First-principles data

Task: estimate the MACE-MPA-0 (machine-learned potential) result for TaGe2 (Pnma) (on the lattice of MoGe2).
Answer: shear modulus (Hill average) 102.4 GPa, Young's modulus (Hill average) 264.4 GPa, Poisson's ratio (Hill average) 0.291, longitudinal speed of sound in a polycrystal 5.574 km/s, transverse speed of sound in a polycrystal 3.027 km/s and elastic Debye temperature 397.8 K

Measurements on unstrained SnCo2Ti (Fm-3m) find a saturation moment per atom of 0.49 μB.
Q: What does DFT (PBEsol) give for Heusler SnCo2Ti (Fm-3m) (+3% biaxial strain in the (110) plane, other dimensions held)?
A: The net moment is 0.50 μB/atom.

Q: What does DFT (PBEsol) give for ZnRh2Ba2 (R-3m) (+1.6% biaxial strain in the (10-10) plane)?
A: The volume is 32.9 Å³/atom.

Q: What does HSE06 hybrid DFT give for PdPt7 (Fm-3m) (at 3 GPa)?
A: The calculated band gap is 0.00 eV.

Q: What does MACE-MPA-0 (machine-learned potential) give for Be2Pb3S5 (I4/mmm) (remark: doubtful: it relaxed to a cell whose proportions differ from the given one's by over 8%)?
A: The lowest optical phonon at the zone centre (negative if imaginary) is -357.7 cm⁻¹.

Task: estimate the AK13 result for Nb4NaCs3O12 (Im-3m).
Answer: mean electronic relative permittivity 6.530, long-wavelength refractive index (mean over directions) 2.555 and birefringence (extraordinary less ordinary index) 0.000

In the lab, Co0.5Ni0.5 (alloy, Fm-3m) at ambient pressure shows a magnetic anisotropy constant of -0.0108 MJ/m³ (293 K, K1; composition in %).
Task: estimate the DFT-LDA result for NiCo (Pmma) (at 5 GPa) (remark: doubtful).
Answer: magnetocrystalline anisotropy (positive for an easy axis) -0.006 meV/atom and magnetocrystalline anisotropy per volume (positive for an easy axis) -0.101 MJ/m³

Experiment gives AlNi2Nb (Heusler, Fm-3m) a band gap of 0 eV (a metal, no gap).
Q: What does HSE12s give for AlNi2Nb (P4/mmm)?
A: The calculated band gap is 0.00 eV.